Calculated properties

## Nb-Ru-Al compound NbRu3Al2 (P-3m1, no. 164)
PET-OMAD-S (machine-learned potential) results
cell volume per atom: 13.9 Å^3/atom

## Nb-Mo compound NbMo (P21/m, no. 11)
r2SCAN meta-GGA results
bulk elastic modulus: 222 GPa

## MgAl2GeN4 (I-4, no. 82)
PET-OMAD-S (machine-learned potential) results
cell volume per atom: 11.1 Å^3/atom

## rhombohedral perovskite LAO, -0.5% biaxial strain in the (0001) plane
DFT (PBEsol) results
cell volume per atom: 10.7 Å^3/atom
experiment: unstrained LaAlO3 (R-3c): volume = 10.85 Å³/atom (diffraction)

## ordered InSe0.5S0.5 (R3m, no. 160)
DFT-LDA results
C13: 15.53 GPa
C33: 36.96 GPa
C44: 11.68 GPa
Poisson's ratio from the Hill-averaged bulk and shear moduli: 0.268

## yttrium scandium indium nitride YScIn2N4 (P4mm, no. 99)
PET-OMat-S+D3(BJ) (machine-learned potential) results
C44: 116.6 GPa
Poisson's ratio from the Hill-averaged bulk and shear moduli: 0.237
longitudinal wave speed c_L in a polycrystal: 6.757 km s⁻¹
transverse sound velocity v_t of the polycrystalline aggregate: 3.969 km s⁻¹
elastic Debye temperature θ_D: 559.5 K

## hexagonal close-packed silver, at 4.5 GPa
SCC-DFTB (tight binding) results
density of states N(E) averaged over approximately E_F ± 0.2 eV: 0.334 states/eV per atom
mean Fermi speed: 11.58 10⁵ m/s

## Hf2TiC3 (P-3m1)
r2SCAN meta-GGA results
ρ_ab (phonon-limited, 300 K): 14.62 uOhm cm
c-axis resistivity due to electron-phonon scattering at 300 K: 13.49 uOhm cm
λ_ep: 0.211
mean free path of electrons at 300 K: 20.82 nm